| compound | space group | case | theory | remark | result | expt. |
|---|---|---|---|---|---|---|
| Pb2Mg2SSe3 | P4mm, no. 99 | P = 6 GPa | GLLB-SC | - | electron band mass 0.37 m₀ | - |
| Pd4CuNiIn6 | I4/mmm, no. 139 | - | SevenNet-0 (machine-learned potential) | - | bulk modulus 114 GPa | - |
| In3GaAs3P | P4/mmm, no. 123 | (001)-plane biaxial strain: -1.2% | DFT (PBEsol) | - | density of states N(E) averaged over approximately E_F ± 0.2 eV 0.521 states/eV per atom; strain energy 3.742 meV per atom; mean biaxial stress (tension positive) -2.290 GPa | - |
| Zr3HfCN3 | P4/mmm | - | r²SCAN+SOC | - | density of states N(E) averaged over approximately E_F ± 0.2 eV 0.278 states/eV per atom | - |
| Fr2TeCl6 | Fm-3m, no. 225 | - | DFT (PBEsol) | without LO-TO splitting | highest Γ-point phonon frequency 277 cm⁻¹ | - |
| ScGaAl2N4 | C2/m, no. 12 | - | hybrid DFT (HSE06) | - | computed E_g^dir 3.376 eV | - |
| Ni2CoAl3 | P4/mmm | on the lattice of Pt2CoAl3 | WC | - | computed electronic band gap 0.00 eV | - |
| Ti2Rh8Zn3InGa2 | I4/mmm, no. 139 | - | PET-OMat-S (machine-learned potential) | - | enthalpy of formation -0.66 eV atom⁻¹ | - |
| Ba2SrFeO6 | Fm-3m, no. 225 | - | revTPSS | - | computed electronic band gap 0.00 eV | - |
| FeMnO3 | P21/m | at 12 GPa | DFT (r2SCAN) | - | d_max from O to its first coordination shell 2.214 Å; volumetric change -7.580 % | - |
| 1T-TiSe2 | - | at 4 GPa, starting from the P-3c1 structure | r²SCAN+D3(BJ) | - | H − H(R-3m) -80.20 meV per atom | - |
| SnB2ZrO6 | R-3 | - | DFT (r2SCAN) | - | enthalpy of formation -2.66 eV atom⁻¹ | - |
| LiScRhPt | F-43m, no. 216 | lattice parameters set to MgScRhPt values | PET-MAD-S 1.6 (machine-learned potential) | - | bulk modulus 87 GPa | - |
| W2Co2NiRh | C2 | -1.6% biaxial strain in the (001) plane | hybrid DFT (HSE06) | - | atomic volume 12.3 Å^3/atom | - |
| MnCrB8 | P2/m, no. 10 | - | HSEsol | - | computed electronic band gap 0.00 eV | - |
| orthorhombic AgCNS | - | (001)-plane biaxial strain: +3% | hybrid DFT (HSE06) | - | computed electronic band gap 3.49 eV | AgCNS (C2/c): band gap = 3.4 eV (powder, nanostructure, diffuse reflectance) |
| Sn3GeTe4 | P2/c, no. 13 | uniaxially strained by +3% along [001] | DFT (r2SCAN) | - | a 7.613 Å; b 8.923 Å; c 7.913 Å; crystal density 6.154 g/cc; mean NN distance 2.994 Å; minimum first-shell distance around Sn 3.036 Å | - |
| MgCd3Te4 | Pm-3m | - | rSCAN | - | enthalpy of formation -0.52 eV atom⁻¹ | - |
| Sc2AlInSe6 | Cm, no. 8 | - | DFT-LDA | doubtful: it includes the strain energy of another functional's geometry | enthalpy of formation -1.18 eV atom⁻¹ | - |
| WGe2 | I4/mmm, no. 139 | (001)-plane biaxial strain: +2.4% | MS0 | - | atomic volume 15.4 Å^3/atom | - |
| Mn3Sn | Pm-3n | - | DFT-LDA | not the ground state | density of states N(E) averaged over approximately E_F ± 0.2 eV 0.851 states/eV per atom; spin polarisation near the Fermi level -49.57 %; max. atomic spin moment m_s 3.706 μ_B | Mn3Sn (phase not stated): ordered moment = 3 μB (for Mn, approximate, non-collinear 120 degree order) |
| Sc4ZrLi5 | P4/mmm, no. 123 | - | PET-OMAD-S (machine-learned potential) | - | G_VRH 15.57 GPa; modulus of elasticity (Hill average) 41.25 GPa; c11 46.86 GPa; c12 35.31 GPa; c13 35.18 GPa; c33 48.10 GPa | - |
| alpha-quartz GeO2 | - | - | WC | - | electron band mass 0.40 m₀ | - |
| Pb5S6 | C2/m, no. 12 | - | DFT (r2SCAN) | - | computed electronic band gap 0.00 eV | - |